First-principles data

Calculations on Li2BiSbO6 (P4/m) (at 12 GPa) with PET-MAD-S 1.6 (machine-learned potential) yield a volume of 11.1 Å³ per atom.
With PET-OMat-S (machine-learned potential), we obtain for rutile O2Ti (P4_2/mnm, no. 136) (ε_[001] = -1.6%, uniaxial) a volume of 10.6 Å³ per atom. In the lab, unstrained O2Ti (P42/mnm) shows a volume of 10.39 Å³/atom (300 K, diffraction).
Calculations on Sc3RuIr2P3 (Amm2) (+2% biaxial strain in the (010) plane) with LDA yield a volume of 14.9 Å³ per atom.
With SevenNet-l3i5 (machine-learned potential), we obtain for PbLa2TiO6 (R-3) a volume of 15.5 Å³ per atom.
Calculations on CuAu-I-type AsGa2Sb ((001) in-plane biaxial strain of +2%) with PET-OMat-S (machine-learned potential) yield a volume of 27.4 Å³ per atom.
Calculations on CdZnC2S6 (R-3) with PET-OMat-S (machine-learned potential) yield a volume of 19.2 Å³ per atom.
With LDA, we obtain for Al3NPSb (Cm) (+1.5% uniaxial strain along [100]) a volume of 18.2 Å³ per atom.
With PBEsol, we obtain for HfSi3C2Ge2 (P3m1) a volume of 14.6 Å³ per atom.